Simulation summary

Formula  Space group  Case  observed  Method  Ionization potential (IP) [eV]
(110) half-Heusler ScAuSn surface  -  4.6 Å film  -  LDA  4.19
(001) Rb₅H₄Cl surface  No. 139  9.3 Å film  -  PBE+D3(BJ)  3.51
Ca2NF  R-3m  (11-20) surface, 5.3 Å film  -  PBE  2.80
InAl2AsBi2  Cm  (010) surface, 4.5 Å film  -  PBE  4.76
(11-20) Ga₂CO surface  No. 156  6.6 Å film  -  WC  5.20
(100) NaTaO₃ surface  No. 63  7.2 Å film  -  PBE  7.42
(11-20) wurtzite InSb surface  -  9.4 Å film  InSb (F-43m): ionisation energy = 4.8 eV (photoemission threshold)  PBE  4.78
(110) CdTe surface  -  13.8 Å film  ionisation energy = 5.8 eV ((110) face)  HSE06@PBE  5.64